[DFT-HSE06] rutile NbO2 (P42/mnm), at 2.5 GPa: electronic DOS in a window of about ±0.2 eV centered on the Fermi energy = 0.244 states/eV per atom
[DFT-PBEsol] Pb2FeNbO6 (#225) (remark: not the ground state): heat of formation = -1.72 eV/atom
[SOGGA] Mg3InGaO6 (#160) (remark: doubtful: it includes the strain energy of another functional's geometry): heat of formation = -2.26 eV/atom
[r2SCAN-L] Zr3In (#223): electronic DOS in a window of about ±0.2 eV centered on the Fermi energy = 1.132 states/eV per atom
[CHGNet 0.3.0 (machine-learned potential)] dinickel boride (Ni2B) (#140), at 8 GPa: frequency of the lowest Γ-point optical mode (negative values denote imaginary frequencies) = -253.9 cm-1
[DFT-r2SCAN] PdPt3S4 (#69): B0 = 135 GPa
[DFT-r2SCAN] W5Ru (Cmmm): ρ = 18.09 g/cm3, average nearest-neighbor distance = 2.710 angstrom, a-axis length = 4.459 angstrom, lattice parameter b = 9.432 angstrom, c-axis lattice parameter = 4.453 angstrom, mean Ru-site bond distance (CN = 14) = 2.912 angstrom
[PET-MAD-S 1.6 (machine-learned potential)] Ag2Pb2BrCl5 (Cm): polycrystalline transverse sound velocity = 0.792 km/s, Debye characteristic temperature from elastic data = 83.42 K
[vdW-DF3-opt1] Mg5Zn (#189): heat of formation = 0.00 eV/atom
[AM05] LaAuZn2Al (Imm2): calculated VBM–CBM gap = 0.00 eV
[DFT-PBEsol] Y2Pt3Si (#166): B0 = 169 GPa
[DFT-PBEsol] ScZrRuCo (#99), +1.2% biaxial strain in the (100) plane: frequency of the lowest Γ-point optical mode (negative values denote imaginary frequencies) = 115.8 cm-1
[DFT-PBEsol] Na4HgSb2 (#166) (remark: doubtful): average electronic part of the relative permittivity = 7.511, zero-frequency electronic refractive index (directional average) = 2.741
[GW (G0W0 from r2SCAN)] kawazulite (Bi2Te2Se), +3% uniaxial strain along [1-100], other dimensions held: calculated minimum vertical band gap = 0.600 eV [experiment: unstrained Bi2Te2Se (kawazulite, rhombohedral tetradymite-type, R-3m): band gap = 0.3 eV (single crystal, 295 K, infrared reflectance with Kramers-Kronig analysis)]
[DFT-PBEsol] sodium diselenide (NaSe) (#12), on the lattice of NaS: frequency of the lowest Γ-point optical mode (negative values denote imaginary frequencies) = -35.92 cm-1
[PET-OMat-S (machine-learned potential)] CrNb2CN2 (#71), -1.5% biaxial strain in the (010) plane: volume per atom = 10.4 Å3/atom
[DFT-HSE06] BaHfPb2O6 (#99) (remark: without LO-TO splitting): top zone-centre optical mode = 709 cm-1
[DFT-HSE06] Sr2AuNi2 (Immm): electronic DOS in a window of about ±0.2 eV centered on the Fermi energy = 0.339 states/eV per atom
[r2SCAN-L] Y2BiO2 (#139): electronic DOS in a window of about ±0.2 eV centered on the Fermi energy = 0.126 states/eV per atom
[SevenNet-l3i5 (machine-learned potential)] Hf2NbAlC4 (#47): frequency of the lowest Γ-point optical mode (negative values denote imaginary frequencies) = -75.65 cm-1
[PET-OMat-S (machine-learned potential)] SrPt2Al9 (#191): stiffness matrix element C44 = 40.02 GPa, polycrystalline Poisson's ratio ν (Hill average) = 0.297, polycrystalline longitudinal sound velocity = 5.114 km/s, polycrystalline transverse sound velocity = 2.747 km/s, Debye characteristic temperature from elastic data = 339.8 K
[PET-MAD-S 1.6 (machine-learned potential)] Cs2K2BeAs2 (#166): volume per atom = 38.9 Å3/atom
[PET-OMat-S (machine-learned potential)] HfIr3 (Pm-3m), +1.5% shear strain between [001] and [110]: frequency of the lowest Γ-point optical mode (negative values denote imaginary frequencies) = 119.9 cm-1
[optB86b-vdW] Ti2Rh2AsP (P-4m2) (remark: without LO-TO splitting): top zone-centre optical mode = 320 cm-1
[DFT-r2SCAN] ZrSnO4 (#65): ρ = 6.037 g/cm3, average nearest-neighbor distance = 2.077 angstrom, a-axis length = 6.804 angstrom, lattice parameter b = 6.872 angstrom, c-axis lattice parameter = 3.223 angstrom, mean Zr-site bond distance (CN = 6) = 2.099 angstrom
[DFT (LDA)] germanium monoselenide (GeSe) (#63): volume per atom = 24.8 Å3/atom [experiment: GeSe (Pnma): volume = 22.57 Å³/atom (diffraction)]
[DFT-r2SCAN] LiCdSb (P63mc): electron effective mass = 0.05 m₀
[DFT-r2SCAN] ferroelectric LN (#161), +1% biaxial strain in the (0001) plane: frequency of the lowest Γ-point optical mode (negative values denote imaginary frequencies) = 150.9 cm-1, average κL at 300 K = 3.702 W/(m·K), basal-plane (⊥ c) lattice thermal conductivity at T = 300 K = 3.278 W/(m·K), c-axis component of the lattice thermal conductivity tensor at 300 K = 4.551 W/(m·K), κl,avg (300 K, no isotope scattering) = 3.707 W/(m·K) [experiment: unstrained LiNbO3 (R3c): thermal conductivity = 4.18 W/(m K), thermal conductivity = 4.5 W/(m K) (single crystal, in the basal plane, 300 K), thermal conductivity = 4.4 W/(m K) (single crystal, along c, 300 K)]
[HSE03] HfTiGe2O8 (#8): calculated minimum vertical band gap = 4.353 eV
[DFT-HSE06] In4LaY (#216): volume per atom = 26.3 Å3/atom
[SCAN] CaIn2Ga2 (#164): electronic DOS in a window of about ±0.2 eV centered on the Fermi energy = 0.322 states/eV per atom
[PET-OMAD-S (machine-learned potential)] Cu2SnS2Se (#44): G_VRH = 23.87 GPa, isotropic Young's modulus in the Voigt–Reuss–Hill (VRH) scheme = 64.28 GPa, polycrystalline Poisson's ratio ν (Hill average) = 0.347, polycrystalline longitudinal sound velocity = 4.401 km/s, polycrystalline transverse sound velocity = 2.132 km/s, Debye characteristic temperature from elastic data = 260.6 K